DFT results

With r2SCAN+rVV10, we obtain for CuAgB2Se4 in I-4 a calculated band gap of 1.95 eV.
With mBEEF, we obtain for ordered FeP0.25Sb0.625As0.125 in Cm a calculated band gap of 0.00 eV.
Calculations on Sc3Sb2Te in P63/mmc (uniaxial strain ∥ [1-100]: +2%) with r2SCAN-L yield a calculated band gap of 0.00 eV.
With HSE12, we obtain for MgSb2O6 in P-31m a calculated band gap of 4.78 eV. When MgSb2O6 (P42/mnm) is measured, the optical gap is 4.3 eV (powder, optical).
With optB88-vdW, we obtain for In3Al2N3P2 in Cm a calculated band gap of 0.00 eV.
Calculations on Ni7GaAs2 in I4/mmm with DFT-PBEsol yield a calculated band gap of 0.00 eV.
With PBEsol+SOC, we obtain for NbIrSi in P-62m (in the MoIrSi lattice) a calculated band gap of 0.00 eV.
With r2SCAN+rVV10, we obtain for ScHfFeGe2 in C2/m a calculated band gap of 0.00 eV.
With hybrid DFT (HSE06), we obtain for Hf3InC in Cmcm a calculated band gap of 0.00 eV.
With HISS, we obtain for hexagonal diamond Si (under +0.75% shear between [0001] and [1-100]) a calculated band gap of 1.23 eV. When unstrained Si (4-layer polytype, P63/mmc) is measured, the band gap is 1.2 eV (optical transmission).
With BEEF-vdW, we obtain for beta-WB in Cmcm (+0.8% uniaxial strain along [010]) a calculated band gap of 0.00 eV. Experiment gives unstrained WB (Cmcm) a band gap of 0 eV (a metal, no gap).
With r2SCAN-L, we obtain for W2N3I3 in Pm a calculated band gap of 0.00 eV.
With TASK, we obtain for Bi2S3 in P31c a calculated band gap of 1.93 eV. Measurements on Bi2S3 (Pnma) find a band gap of 1.3 eV (298 K).
Calculations on Zr3ReAl3Si2 in P-62m with r2SCAN+rVV10 yield a calculated band gap of 0.00 eV.
Calculations on RbYbS2 in P63/mmc with DD-PBE0 (remark: 4f levels left out) yield a calculated band gap of 3.72 eV.
With DFT-PBEsol, we obtain for BeAs2 in C2/c (at 16 GPa) a calculated band gap of 0.17 eV.
With hybrid DFT (HSE06), we obtain for Cs4Au2PBi in Amm2 a calculated band gap of 1.51 eV.
With DFT-PBEsol, we obtain for ordered Sr1.5Ca2.5NiS6 in R32 (-2.4% biaxial strain parallel to (11-20)) a calculated band gap of 0.18 eV.
Calculations on TiAgCoCu in Pmmm with BLYP yield a calculated band gap of 0.00 eV.
With SOGGA, we obtain for SbNiF6 in R-3 (at p = 3 GPa) a calculated band gap of 0.00 eV.
Calculations on ordered Sn0.5Ge0.5Se2 in C2/m with r2SCAN+rVV10 (remark: doubtful: two programs disagree under rev-vdW-DF2) yield a calculated band gap of 0.09 eV.
Calculations on Pb3SnBeTe5 in R3m with hybrid DFT (HSE06) yield a calculated band gap of 0.00 eV.
With hybrid DFT (HSE06), we obtain for NaYbSe2 in P63/mmc (remark: 4f levels left out) a calculated band gap of 2.74 eV. Experimentally, NaYbSe2 (R-3m) has an optical gap of 1.9 eV (roughly, at an unstated temperature, by optical absorption).
With optB86b-vdW, we obtain for Cd3SnS2Se2 in Pmm2 a calculated band gap of 0.00 eV.